First-principles data

* Al₂GeSiO₇ (space group #8): r2SCAN E_f -2.77 eV per atom
* Sc₂SeTe₂ (space group #166), sheet, 3 layers thick: LDA (VWN) mean density of states in a window of roughly ±0.2 eV centred on EF 0.133 states/eV per atom
* AgCu₂Sn, (100) film, approximately 9 Å thick, indexed in the ordered unit cell, with In on the outermost Sn sites: PBEsol mean density of states in a window of roughly ±0.2 eV centred on EF 0.395 states/eV per atom
* SnSi₂CGe₂(100) surface (space group #44), 7.5 Å thick film: r²SCAN+rVV10 workfunction 4.99 eV
* MoRuNi(100) surface (space group #12), 9.3 Å thick film: r2SCAN mean density of states in a window of roughly ±0.2 eV centred on EF 0.930 states/eV per atom
* Hg2ZnS2Se (space group P3m1), (11-20) surface, 8.3 Å film: HSEsol IP 6.24 eV
* hexagonal gallium monotelluride, sheet, 3 layers thick: LDA calculated direct band gap 1.107 eV [experiment: GaTe (P63/mmc): smallest direct gap = 1.45 eV (film, optical transmission)]
* MoCrSiGe (space group #4): PBEsol mean density of states in a window of roughly ±0.2 eV centred on EF 0.709 states/eV per atom, spin polarization around the Fermi energy 19.08 %, maximum spin magnetic moment on a single atom 1.540 Bohr magnetons
* BaCu₂Ga(112̄0) surface (space group #166), 8.7 Å thick film: PBE specific surface energy 0.74 J m-2
* CeFeSi, (100) film, approximately 8 Å thick, indexed in the ordered unit cell, with Al on the outermost Si sites: PBEsol mean density of states in a window of roughly ±0.2 eV centred on EF 1.331 states/eV per atom
* Zr₃NbW₂N₆ (space group #8): optB88-vdW V/N 11.6 Å³ per atom
* MgZn₅S₃Te₃ (space group #6), gallium incorporated on the zinc sublattice (Ga_Zn) (site 2 of 5), 1/10 substitution: r²SCAN+rVV10 (remark: doubtful: it includes the strain energy of another functional's geometry) substitutional energy 1.49 eV